Calculated properties

lithium thioindate (space group R3m, rhombohedral) | DFT-r2SCAN | lowest optical phonon at the zone centre (negative if imaginary): 60.25 cm⁻¹ | mean lattice thermal conductivity at 300 K: 12.07 W/(m K) | lattice thermal conductivity across the c axis at 300 K: 15.82 W/(m K) | mean lattice thermal conductivity at 300 K with a single isotope of each element: 12.22 W/(m K) [measured: LiInS2 (Pna21): thermal conductivity = 0.076 W/(cm K)]
gadolinium vanadate (space group P4/nbm, tetragonal) | DFT-HSE06 | lowest optical phonon at the zone centre (negative if imaginary): 103.0 cm⁻¹
Hg3Te2I2 (space group I2_13, cubic) | DFT-r2SCAN | calculated smallest direct gap: 2.115 eV [measured: Hg3Te2I2 (C2/c): band gap = 1.93 eV]
barium tantalum tin oxide Ba2TaSnO6 (space group Fm-3m, cubic) | DFT-PBEsol | bulk modulus: 141 GPa
intermetallic Mg3RhGa2 (space group Immm, orthorhombic), [100] axis strained uniaxially by +2% | DFT-HSE06 (remark: doubtful: it relaxed to a cell whose proportions differ from the given one's by over 8%; without LO-TO splitting) | highest zone-center phonon: 289 cm-1
hcp iridium (space group P6_3/mmc, hexagonal) | TPSS | density of states within about 0.2 eV of the Fermi level: 1.187 states/eV per atom
Cd5HgS2Te4 (space group P3m1) | Stillinger-Weber (force field) | elastic constant C44: 20.71 GPa | Poisson's ratio (Hill average): 0.294 | longitudinal speed of sound in a polycrystal: 3.584 km/s | transverse speed of sound in a polycrystal: 1.936 km/s | elastic Debye temperature: 205.5 K
intermetallic BaSrMg2 (space group P4/mmm, tetragonal) | LDA+SOC | density of states within about 0.2 eV of the Fermi level: 0.868 states/eV per atom | mean Fermi velocity: 3.896 10⁵ m/s
PbB2Se4 (space group I422) | DFT-r2SCAN | volume: 22 Å³/atom
β′-MoO3 (space group P21/c) | DFT-PBEsol (remark: without LO-TO splitting) | highest zone-center phonon: 1018 cm-1 [measured: MoO3 (alpha, orthorhombic layered, Pnma): highest zone-centre phonon = 992 cm⁻¹ (300 K, micro-Raman)]
Ba3Ti2O7 (space group I4/mmm) | rigid-ion Morse (force field) | shear modulus (Hill average): 53.40 GPa | Young's modulus (Hill average): 139.7 GPa | elastic constant C11: 174.5 GPa | elastic constant C12: 92.12 GPa | elastic constant C13: 90.87 GPa | elastic constant C33: 196.3 GPa
lithium iron silicide LiFe2Si (space group Fm-3m, cubic) | PBEsol+SOC | density of states within about 0.2 eV of the Fermi level: 1.246 states/eV per atom | largest spin moment on one atom: 1.206 μB | largest orbital moment on one atom, in size: 0.063 μB
Cu2BaGeSe4 (space group I222, orthorhombic), biaxially strained by +1.5% in the (001) plane, cell otherwise fixed | DFT-PBEsol | lowest optical phonon at the zone centre (negative if imaginary): -33.16 cm⁻¹
intermetallic BaIrNiCu (space group R3m, rhombohedral), +1.6% equibiaxial strain in (0001) | DFT-PBEsol | calculated band gap: 0.0 eV
Bi2Mg4AsPO12 (space group Amm2, orthorhombic), at p = 6 GPa | DFT-r2SCAN | lowest optical phonon at the zone centre (negative if imaginary): -60.94 cm⁻¹ | mean electronic relative permittivity: 3.452 | long-wavelength refractive index (mean over directions): 1.858
intermetallic AuZn3 (space group Pm-3m, cubic) | r2SCAN+rVV10 | volume: 15 Å³/atom [measured: AuZn3 (Pm-3n): volume = 15.43 Å³/atom (diffraction)]
rhodium tin silicide Rh2Sn3Si (space group Fmm2, orthorhombic) | BEEF-vdW | formation energy: -0.3 eV/atom
intermetallic YCuSn (space group P6_3mc, hexagonal) | optB86b-vdW | formation energy: -0.7 eV/atom
NiSn (space group P63/mmc) | BLYP | density of states within about 0.4 eV of the Fermi level: 0.512 states/eV per atom
LuNiSiN (space group P4/nmm) | DFT-r2SCAN | density: 8.824 g/cm³ | mean distance to the nearest neighbour: 1.991 Å | lattice constant a: 3.568 Å | lattice constant c: 8.152 Å | mean distance from the Lu site to its 5 nearest neighbours: 2.474 Å
gallium aluminum phosphide GaAl4P5 (space group I-4, tetragonal), biaxially strained by +1.6% in the (001) plane, cell otherwise fixed | DFT-PBEsol | energy relative to the unstrained cell: 5.988 meV/atom | mean in-plane stress, positive in tension: 2.910 GPa
YGa (space group Cmcm) | OFR2 | density of states within about 0.2 eV of the Fermi level: 0.792 states/eV per atom | mean Fermi velocity: 2.969 10⁵ m/s
niobium tungsten titanium carbide NbWTi2C4 (space group R3m, rhombohedral) | DFT-PBEsol (remark: without LO-TO splitting) | highest zone-center phonon: 704 cm-1
InAgSTe (space group I2_12_12_1, orthorhombic) | DFT (LDA) (remark: doubtful: it includes the strain energy of another functional's geometry) | formation energy: -0.3 eV/atom
iodine monochloride (space group Cmcm, orthorhombic) | RS-DDH+SOC | calculated smallest direct gap: 3.423 eV
TiGeO4 (space group I-4m2, tetragonal), -3.6% equibiaxial strain in (110) | DFT-HSE06 | volume: 11 Å³/atom
intermetallic MgZr4Ag (space group P4/mmm, tetragonal), lattice parameters set to MgZr4Cu values | DFT-r2SCAN | mean distance to the nearest neighbour: 3.048 Å | mean distance from the Ag site to its 12 nearest neighbours: 3.039 Å
NbRb3SeTe3 (space group R3m, rhombohedral), -1.2% equibiaxial strain in (0001) | DFT (LDA) | volume: 37 Å³/atom
sodium lithium hafnium oxide Na2Li2HfO4 (space group C2/m, monoclinic) | TASK (remark: doubtful) | hole mass (harmonic mean over directions): 1.624 m_e
lanthanum manganese silicide LaMnSi2 (space group Cmcm, orthorhombic) | DFT-r2SCAN | formation energy: -0.6 eV/atom
intermetallic Nb2TiAu2 (space group I4/mmm, tetragonal) | DFT-r2SCAN | resistivity times mean free path, ρλ (along c): 20.91 10⁻¹⁶ Ω m²
scandium dioxide (space group C2/m, monoclinic), [100] axis strained uniaxially by -1.5% | DFT-r2SCAN | volume: 10 Å³/atom